Calculations on monoclinic Bi2MgNiO6 (P21/c, #14) with r2SCAN+U yield an average volume per atom of 11.8 Å^3/atom. With r2SCAN+rVV10, we obtain for CaAu2F12 (C2) an average volume per atom of 14.0 Å^3/atom. When CaAu2F12 (P-4m2) is measured, the volume is 14.15 Å³/atom (diffraction). With r2SCAN, we obtain for rhombohedral Ca3Au2Ga7 (R-3m, #166) an average volume per atom of 19.6 Å^3/atom. Calculations on Sr3Np2PuN6 (C2/m) with r2SCAN yield an average volume per atom of 16.5 Å^3/atom. Calculations on tetragonal Cu4Zn5 (I4/mmm, #139) with r2SCAN yield an average volume per atom of 12.6 Å^3/atom. With r2SCAN+U, we obtain for monoclinic Ra3NpO6 (C2/m, #12) an average volume per atom of 19.6 Å^3/atom. Calculations on CaSc4Ga5 (P4/mmm) with r2SCAN yield an average volume per atom of 19.6 Å^3/atom. With r2SCAN, we obtain for Sc6Al2CO (Fm-3m) an average volume per atom of 17.4 Å^3/atom. With r2SCAN+U, we obtain for triclinic CuCm2(SO4)2(TeO3)2 (P-1, #2) an average volume per atom of 14.0 Å^3/atom. With r2SCAN, we obtain for orthorhombic YIrC2 (Amm2, #38) an average volume per atom of 13.6 Å^3/atom. With r2SCAN, we obtain for tetragonal TiO2 (I4/mmm, #139) an average volume per atom of 11.9 Å^3/atom. Measurements on TiO2 (P42/mnm) find a volume of 10.39 Å³/atom (300 K, diffraction). With r2SCAN, we obtain for orthorhombic GdAuOSe (Cmme, #67) an average volume per atom of 19.2 Å^3/atom.